| crystal | symmetry | case | method | remark | result | experiment |
|---|---|---|---|---|---|---|
| Mg2Pt3Si | R-3m, rhombohedral | neutral magnesium-on-silicon antisite, 24-atom host supercell | LDA | - | electronic DOS in a window of about ±0.4 eV centered on the Fermi energy 0.241 states/eV per atom | - |
| CrRu | Pm-3m, cubic | - | r2SCAN-L | - | electronic DOS in a window of about ±0.4 eV centered on the Fermi energy 1.379 states/eV per atom; spin polarization near E_F 82.71 %; highest spin magnetic moment among all atomic sites 2.184 μ_B | - |
| PtPd2Ni5 | Pmm2, orthorhombic | neutral palladium-on-platinum antisite, 32-atom host supercell | r²SCAN | doubtful: the cells may be in different spin or electronic states, so their differences needn't come from the stated change | electronic DOS in a window of about ±0.4 eV centered on the Fermi energy 1.055 states/eV per atom; spin polarization near E_F -70.17 %; total spin moment per cell 20.64 μ_B | - |
| Pt5Ni3 | P4/mmm, tetragonal | substitutional zinc impurity at the nickel site (site 1 of 2), dopant: Zn, 16.7% | r²SCAN | - | electronic DOS in a window of about ±0.4 eV centered on the Fermi energy 0.871 states/eV per atom; spin polarization near E_F -43.94 %; highest spin magnetic moment among all atomic sites 0.957 μ_B | - |
| Ta2TiVFe2 | C2/m | - | PBEsol | - | electronic DOS in a window of about ±0.4 eV centered on the Fermi energy 1.099 states/eV per atom; G_VRH 87.93 GPa; E_VRH 233.7 GPa; enthalpy of mixing ΔH_mix from the Imma end members TaVFe and TaTiFe 10.31 meV/atom; isotropic Poisson ratio (VRH) 0.329; longitudinal wave speed c_L in a polycrystal 5.488 km/s | - |
| FePt6Cu | P4/mmm, tetragonal | substitutional zinc impurity at the copper site, site fraction 1/4 | PBEsol | - | electronic DOS in a window of about ±0.4 eV centered on the Fermi energy 0.860 states/eV per atom; spin polarization near E_F -8.71 %; total spin moment per cell 16.25 μ_B; highest spin magnetic moment among all atomic sites 3.231 μ_B | - |
| Ta2BP | P6_3/mmc, hexagonal | neutral missing phosphorus atom, 32-atom host supercell | HSE03 | - | electronic DOS in a window of about ±0.4 eV centered on the Fermi energy 0.239 states/eV per atom | - |
| MnB2 | P6/mmm, hexagonal | - | PBEsol | - | electronic DOS in a window of about ±0.4 eV centered on the Fermi energy 0.270 states/eV per atom; highest spin magnetic moment among all atomic sites 2.177 μ_B | ordered moment = 2.6 μB (powder, for Mn, neutron diffraction) |
| ZrNbMoIr | F-43m, cubic | substitutional tin impurity at the niobium site, dopant: Sn, 12.5% | PBEsol | - | electronic DOS in a window of about ±0.4 eV centered on the Fermi energy 0.379 states/eV per atom | - |
| Sr2NiCuSb2 | P-6m2, hexagonal | neutral missing nickel atom, 24-atom host supercell | HSE06 | doubtful | electronic DOS in a window of about ±0.4 eV centered on the Fermi energy 0.242 states/eV per atom | - |
| NpAu2Si2 | I4/mmm, tetragonal | - | PBEsol+D3(BJ)-ATM | - | electronic DOS in a window of about ±0.4 eV centered on the Fermi energy 1.491 states/eV per atom; spin polarization near E_F 81.45 %; highest spin magnetic moment among all atomic sites 3.661 μ_B | - |
| Zr3Co2PdAl3 | P31m, trigonal | neutral palladium-on-zirconium antisite, 27-atom host supercell | v2-sregTM | - | electronic DOS in a window of about ±0.4 eV centered on the Fermi energy 0.666 states/eV per atom | - |
| Ni9AlGe2 | P4/mmm, tetragonal | - | SOGGA | - | electronic DOS in a window of about ±0.4 eV centered on the Fermi energy 0.881 states/eV per atom; spin polarization near E_F -9.52 %; highest spin magnetic moment among all atomic sites 0.137 μ_B | - |
| IrCoCu2Al6 | P3m1, trigonal | - | HSE12 | - | electronic DOS in a window of about ±0.4 eV centered on the Fermi energy 0.186 states/eV per atom | - |
| Y4CSb2 | Fmmm, orthorhombic | - | HSEsol+SOC | - | electronic DOS in a window of about ±0.4 eV centered on the Fermi energy 0.634 states/eV per atom | - |
| Mg3Co4Si4 | I-43m, cubic | - | PBEsol | - | electronic DOS in a window of about ±0.4 eV centered on the Fermi energy 0.420 states/eV per atom | - |
| CaNi2Ga | C2/m, monoclinic | substitutional titanium impurity at the calcium site (20-fold site), site fraction 1/9 | HSE06 | - | electronic DOS in a window of about ±0.4 eV centered on the Fermi energy 0.369 states/eV per atom; spin polarization near E_F 3.13 %; total spin moment per cell 1.629 μ_B; highest spin magnetic moment among all atomic sites 1.422 μ_B | - |
| Cu2Al3 | P-3m1, trigonal | substitutional bismuth impurity at the aluminum site (11-fold site), site fraction 1/18 | TASK | - | electronic DOS in a window of about ±0.4 eV centered on the Fermi energy 0.217 states/eV per atom | - |
| Ti4NbCN4 | R-3m, rhombohedral | substitutional phosphorus impurity at the nitrogen site (next to 6 Ti), dopant: P, 8.33% | rev-vdW-DF2 | - | electronic DOS in a window of about ±0.4 eV centered on the Fermi energy 0.404 states/eV per atom | - |
| Ba2La2Co4O11 | Pmmm | - | r²SCAN | - | electronic DOS in a window of about ±0.4 eV centered on the Fermi energy 0.400 states/eV per atom; spin polarization near E_F -51.14 %; highest spin magnetic moment among all atomic sites 2.400 μ_B | - |
| Sr8AsP5 | I-4, tetragonal | substitutional calcium impurity at the strontium site (site 1 of 2), dopant: Ca, 6.25% | MGGAC | - | electronic DOS in a window of about ±0.4 eV centered on the Fermi energy 0.863 states/eV per atom | - |
| Pd3Al | Pm-3m, cubic | - | HSE06 | - | electronic DOS in a window of about ±0.4 eV centered on the Fermi energy 0.529 states/eV per atom | - |
| Hf2RhNiCu2Al2 | P-4m2 | Pd substituting for Rh, 1 in 4 | TM | - | electronic DOS in a window of about ±0.4 eV centered on the Fermi energy 0.488 states/eV per atom | - |
| Pt5S4Se3Te3 | P1, triclinic | substitutional arsenic impurity at the sulfur site (site 4 of 4), site fraction 1/8 | rev-vdW-DF2 | - | electronic DOS in a window of about ±0.4 eV centered on the Fermi energy 0.250 states/eV per atom | - |
| LuAlC | P2_1/m, monoclinic | - | PBEsol | - | electronic DOS in a window of about ±0.4 eV centered on the Fermi energy 0.140 states/eV per atom; G_VRH 92.64 GPa; E_VRH 218.4 GPa; isotropic Poisson ratio (VRH) 0.179; longitudinal wave speed c_L in a polycrystal 5.475 km/s; transverse sound velocity v_t of the polycrystalline aggregate 3.424 km/s | - |
| Sc2CuGa2 | C2/m, monoclinic | neutral missing copper atom, 30-atom host supercell | PBEsol | - | electronic DOS in a window of about ±0.4 eV centered on the Fermi energy 0.760 states/eV per atom | - |
| Zr2PdGe2 | C2/m, monoclinic | - | SG4 | - | electronic DOS in a window of about ±0.4 eV centered on the Fermi energy 0.493 states/eV per atom | - |
| SnGe | P-4m2, tetragonal | neutral copper interstitial, 32-atom host supercell | r²SCAN | - | electronic DOS in a window of about ±0.4 eV centered on the Fermi energy 0.130 states/eV per atom | - |
| CaSi2 | I4_1/amd, tetragonal | - | PBEsol | - | electronic DOS in a window of about ±0.4 eV centered on the Fermi energy 0.284 states/eV per atom | - |
| NbPd14Zn | P4/mmm, tetragonal | substitutional indium impurity at the palladium site (site 1 of 5), site fraction 1/28 | PBEsol | doubtful: the average over energy may be far from the value at the Fermi level itself, and can even change the other way | electronic DOS in a window of about ±0.4 eV centered on the Fermi energy 0.950 states/eV per atom | - |
| ScHfIrCo | F-43m, cubic | neutral cobalt-on-scandium antisite, 32-atom host supercell | optPBE-vdW | - | electronic DOS in a window of about ±0.4 eV centered on the Fermi energy 0.661 states/eV per atom; spin polarization near E_F -5.89 %; total spin moment per cell 9.466 μ_B; highest spin magnetic moment among all atomic sites 1.793 μ_B | - |
| Ca4MgAg | P4/mmm, tetragonal | - | r2SCAN+D3(BJ) | - | electronic DOS in a window of about ±0.4 eV centered on the Fermi energy 0.831 states/eV per atom | - |